Nb2SiTe4 (P21/c): calculated and measured properties

Band gap. Calculations give 0.11 eV with rev-vdW-DF2, 0.35 eV with HSE06, 0.25 eV with PBE, 0.16 eV with r2SCAN+rVV10 and 0.22 eV with r²SCAN. Experiment gives 0.39 eV (monoclinic layered, 77 K, scanning tunnelling spectroscopy) and 0.3 eV (monoclinic layered, single crystal, 77 K, ARPES).